We ran r²SCAN on tetragonal WBaO4 (remark: without LO-TO splitting) and found that its highest phonon wavenumber at q = 0 (without LO–TO splitting) is 938 cm^-1. Experiment gives it a highest zone-centre phonon of 926 cm⁻¹ (scheelite, single crystal, 300 K, Raman scattering). When Mn2ZrO6 (P-31m) (keeping the TiMn2O6 lattice) is calculated with PBEsol+DMFT, the maximum long-time d-shell magnetic moment in the paramagnetic phase is 2.876 Bohr magnetons and the instantaneous d-shell moment (maximum over sites) is 3.080 Bohr magnetons. We ran PBEsol+D3(BJ) on Ga2AlGe (P4/mmm) and found that its heat of formation is 0.1 eV/atom. We ran PBEsol on IrTaZr2 (P4_2/mmc) and found that its incompressibility is 185 GPa. We ran r²SCAN on Cs3RbNa4Se2Te2 (I4mm) and found that its average volume per atom is 36 Å3/atom. We ran PBEsol on SnSrS2 (Pm) and found that its D_calc is 4.392 g/cm³, its average nearest-neighbor distance is 2.764 Å, its a is 4.189 Å, its lattice parameter b is 4.139 Å, its c lattice constant is 5.899 Å and its angle β between the conventional lattice vectors a and c is 91.31 °. When AlMn3Cr2 (P4/mmm) (biaxially strained by +3% in the (001) plane) is calculated with HSEsol, the calculated band gap is 0.0 eV. When BiLi2IO6 (Fm-3m) is calculated with MACE-MPA-0 (machine-learned potential), the average volume per atom is 15 Å3/atom. We ran HISS+SOC on CaB2HfO6 (R-3c) and found that its calculated band gap is 8.0 eV. We ran MACE-MPA-0 (machine-learned potential) on TiCoAl (I4mm) (-0.5% uniaxial strain along [001]) and found that its average volume per atom is 14 Å3/atom. We ran r2SCAN+rVV10 on K2Na2SSe (P4mm) and found that its average volume per atom is 28 Å3/atom. When L12 TiCo3 (Pm-3m) (+0.75% biaxial strain in the (001) plane) is calculated with PBEsol+DMFT, the maximum long-time d-shell magnetic moment in the paramagnetic phase is 0.415 Bohr magnetons, the instantaneous d-shell moment (maximum over sites) is 1.615 Bohr magnetons and the quasiparticle mass enhancement factor m*/m_b is 1.697. When Al3Au5 (Cmmm) is calculated with optB86b-vdW (remark: doubtful: it includes the strain energy of another functional's geometry), the heat of formation is -0.3 eV/atom. We ran r2SCAN+SOC on AlGa4PSb4 (R3m) and found that its average volume per atom is 27 Å3/atom. We ran HSE06 on SiGe9 (I-4m2) (+1.6% uniaxial strain along [110]) and found that its average lateral strain is -0.400 %. When NaO4Cl (I-42m) is calculated with MACE-MPA-0 (machine-learned potential), the average volume per atom is 14 Å3/atom. Measurements on NaO4Cl (Cmcm) find a volume of 13.58 Å³/atom (diffraction).